Within PBE+U, Cd2Co12Eu2Ni3 (R-3m) is found to have a lattice constant a of 8.597 Å and a lattice constant c of 12.34 Å.
BaFe4O8Pb (Imm2) was studied in PBE+U, where its lattice constant a equals 8.550 Å, its lattice constant b equals 9.643 Å and its lattice constant c equals 5.331 Å.
Within PBE+D3(BJ), MoSSe (P3m1) is found to have a lattice constant a of 3.212 Å, a lattice constant c of 24.82 Å, a density of 6.201 g/cm³ and a mean distance to the nearest neighbour of 2.454 Å. As measured, MoSSe (P3m1) has a = 3.25 Å (film, 1 layer, 13 K, STM height profile).
Al12Co5Dy2 (R-3m) was studied in DFT-PBE, where its lattice constant a equals 8.838 Å and its lattice constant c equals 12.95 Å.
AlAs6Ga3In2 (Cm) (uniaxial [100] strain of -1%) was studied in DFT-PBEsol, where its lattice constant a equals 13.49 Å, its lattice constant b equals 4.109 Å, its lattice constant c equals 11.65 Å, its density equals 5.199 g/cm³, its mean distance to the nearest neighbour equals 2.470 Å and its shortest distance from As to its first shell of neighbours equals 2.422 Å.
Within PBE+U, AlEu3Sb3 (Cmce) is found to have a lattice constant a of 20.39 Å, a lattice constant b of 6.890 Å and a lattice constant c of 13.52 Å.
Within DFT-PBE, CuPt-ordered AlAs2Ga (1 GPa) is found to have a lattice constant a of 4.040 Å, a lattice constant c of 19.78 Å, a density of 4.393 g/cm³, a mean distance to the nearest neighbour of 2.471 Å, a shortest distance from Al to its first shell of neighbours of 2.469 Å and a longest distance from Al to its first shell of neighbours of 2.471 Å.
CoGeNi3Si3 (Pm) (under biaxial strain of +2.4% in the (001) plane) was studied in DFT (LDA), where its lattice constant a equals 5.300 Å, its lattice constant b equals 3.302 Å, its lattice constant c equals 5.515 Å, its density equals 6.742 g/cm³, its mean distance to the nearest neighbour equals 2.270 Å and its shortest distance from Si to its first shell of neighbours equals 2.247 Å.
CN3Ti4 (Pmmm) (under biaxial strain of -2% in the (010) plane) was studied in DFT (LDA), where its lattice constant a equals 2.912 Å, its lattice constant b equals 4.229 Å, its lattice constant c equals 5.828 Å, its density equals 5.679 g/cm³, its mean distance to the nearest neighbour equals 2.057 Å and its shortest distance from C to its first shell of neighbours equals 2.056 Å.
Within PBE+D3(BJ), PbBi2Nb2O9 (I4/mmm) (at 8 GPa) is found to have a lattice constant a of 3.892 Å, a lattice constant c of 23.60 Å, a density of 8.871 g/cm³, a mean distance to the nearest neighbour of 2.089 Å, a shortest distance from Pb to its first shell of neighbours of 2.751 Å and a longest distance from Pb to its first shell of neighbours of 2.752 Å. When PbBi2Nb2O9 (I4/mmm) at ambient pressure is measured, a = 3.887, c = 25.53 Å (diffraction).
Within DFT-PBEsol, AlAs2Ga2P (I-4m2) is found to have a lattice constant a of 3.957 Å, a lattice constant c of 16.77 Å, a density of 4.391 g/cm³ and a mean distance to the nearest neighbour of 2.412 Å.
Within PBE+U, BaCr2O8P2 (P1) is found to have a lattice constant a of 5.227 Å, a lattice constant b of 5.267 Å and a lattice constant c of 8.355 Å.
h-boron nitride was studied in rev-vdW-DF2, where its lattice constant a equals 2.512 Å, its lattice constant c equals 6.585 Å, its density equals 2.291 g/cm³, its mean distance to the nearest neighbour equals 1.450 Å, its shortest distance from B to its first shell of neighbours equals 1.450 Å and its longest distance from B to its first shell of neighbours equals 1.450 Å. In the lab, it shows a = 2.5, c = 6.6 Å (hexagonal (h-BN)) and a density of 2.25 g/cm³ (layered, graphite-like).
GeN4Si2 (Pm) (uniaxial [001] strain of -3%) was studied in DFT-PBE, where its lattice constant a equals 7.827 Å, its lattice constant b equals 2.997 Å, its lattice constant c equals 7.578 Å, its density equals 3.937 g/cm³, its mean distance to the nearest neighbour equals 1.756 Å and its shortest distance from Si to its first shell of neighbours equals 1.716 Å.
InGa2AsSb2 (Cm) was studied in DFT-PBEsol, where its lattice constant a equals 14.34 Å, its lattice constant b equals 4.315 Å, its lattice constant c equals 12.18 Å, its density equals 5.579 g/cm³, its mean distance to the nearest neighbour equals 2.564 Å and its β of the conventional cell equals 115.2 °.
CuZr (Cm) was studied in DFT-PBEsol, where its lattice constant a equals 6.409 Å, its lattice constant b equals 8.164 Å, its lattice constant c equals 5.352 Å, its density equals 7.607 g/cm³, its mean distance to the nearest neighbour equals 2.615 Å and its β of the conventional cell equals 105.2 °. In experiments on CuZr (amorphous), the density is 7.3 g/cm³ (metallic glass).